Computed values

orthorhombic InB7N8 (#35) (at 2 GPa) was studied in LDA, where its mean atomic volume equals 9.1 Å³/atom.
Within GGA-PBE, Y4GaN5 (R-3m) is found to have a mean atomic volume of 13.8 Å³/atom.
Within HSE, triclinic ordered In0.5Ga0.25Al0.25P (#1) (P1 order with 58% unlike pairs) is found to have a calculated band gap of 2.09 eV. As measured, In0.5Ga0.25Al0.25P (alloy, F-43m) has a band gap of 2.25 eV (disordered alloy, at direct-indirect crossover composition).
trigonal ordered WSnS2.5Te1.5 (#156) (+1% biaxial strain in the (0001) plane, other dimensions held) was studied in rev-vdW-DF2, where its density of states N(E) averaged over approximately E_F ± 0.4 eV equals 0.262 states/eV per atom, its elastic strain energy equals 2.263 meV per atom and its mean in-plane stress σ_∥ (positive = tensile) equals 1.641 GPa.
tetragonal LaTiAl2O6 (#121) (at 1.5 GPa) was studied in PBE+U, where its maximum atom-resolved spin moment equals 0.903 Bohr magnetons.
monoclinic ordered CdS0.25Se0.75 (#8) was studied in LDA, where its unit-cell parameter a equals 15.52 Å, its b lattice parameter equals 4.198 Å, its lattice constant c equals 7.266 Å, its density ρ equals 5.706 g/cm3, its mean nearest-neighbor separation equals 2.545 Å and its cell angle beta (conventional cell) equals 117.9 degrees.
Within HSE, β-Ge3N4 (P63/m) (started as P63/m) is found to have a calculated band gap of 3.37 eV.
Within CHGNet 0.3.0 (machine-learned potential), hexagonal GaI3O9 (#173) (+3.6% biaxial strain in the (0001) plane) is found to have a mean atomic volume of 15.8 Å³/atom. In experiments on unstrained GaI3O9 (P63), the volume is 14.56 Å³/atom (290 K, diffraction).
Within GGA-PBEsol, trigonal Ti2HfCN2 (#156) (+2.4% biaxial strain in the (0001) plane) is found to have a mean atomic volume of 10.6 Å³/atom.
Within GGA-PBEsol, LiRhSc2 (Fm-3m) is found to have a formation energy per atom of -0.53 eV/atom.
rhombohedral SrHfCO (#160) (-0.8% biaxial strain in the (0001) plane) was studied in GGA-PBEsol, where its elastic strain energy equals 1.840 meV per atom and its mean in-plane stress σ_∥ (positive = tensile) equals -2.531 GPa.
PbSi4CGe4 (Imm2) was studied in LAK (remark: doubtful), where its density of states N(E) averaged over approximately E_F ± 0.2 eV equals 0.125 states/eV per atom.